Calculated properties

1. TiNbVW (F-43m), +0.75% (001) biaxial strain: r²SCAN (remark: without LO-TO splitting) highest Γ-point phonon frequency 235 cm-1
2. ordered Hf0.5Zr0.5O2 (I4_1/a): r²SCAN (remark: without LO-TO splitting) highest Γ-point phonon frequency 712 cm-1
3. YTlSSe (P-6m2): PET-MAD-S 1.6 (machine-learned potential) (remark: without LO-TO splitting) highest Γ-point phonon frequency 276 cm-1
4. Cs2AuCdI (P4/nmm), at 4 GPa: PBEsol (remark: without LO-TO splitting) highest Γ-point phonon frequency 132 cm-1
5. AlB4P3As2 (R3m), at p = 3 GPa: PBEsol (remark: without LO-TO splitting) highest Γ-point phonon frequency 775 cm-1
6. VRh (P2/m), +1% biaxial strain in the (001) plane: PET-OMat-S (machine-learned potential) (remark: without LO-TO splitting) highest Γ-point phonon frequency 280 cm-1
7. VSnS2Se2 (P-3m1), -1% (0001) biaxial strain: rVV10 (remark: without LO-TO splitting) highest Γ-point phonon frequency 349 cm-1
8. KCuC2 (P4/mmm): SG4 (remark: without LO-TO splitting) highest Γ-point phonon frequency 1965 cm-1 [experiment: KCuC2 (P42/mmc): highest zone-centre phonon 1959 cm⁻¹ (powder, Raman)]
9. KB2TaO6 (R-3): r²SCAN (remark: without LO-TO splitting) highest Γ-point phonon frequency 1241 cm-1
10. Fe3Ni3Sb2As (P-6): PBEsol (remark: not the ground state; without LO-TO splitting) highest Γ-point phonon frequency 306 cm-1
11. ordered Ge0.25Si0.75 (R3m): GFN1-xTB (tight binding) (remark: without LO-TO splitting) highest Γ-point phonon frequency 438 cm-1 [experiment: Ge0.25Si0.75 (diamond-type random alloy, Fd-3m): highest zone-centre phonon 502 cm⁻¹ (film, 300 K, Raman scattering)]
12. Cu2Bi2O2SSe (P4mm), uniaxial strain ε = +2.4% along [001]: r2SCAN+D3(BJ) (remark: without LO-TO splitting) highest Γ-point phonon frequency 446 cm-1